Calculated properties

1. Ga2PAs (P3m1, no. 156): GW (G₀W₀@LDA) computed bandgap 1.4 eV [experimental value: Ga2PAs (alloy, F-43m): band gap = 2.0 eV (300 K)]
2. Mg4SnSiO8 (F-43m, no. 216): HSE06@PBE computed bandgap 5.0 eV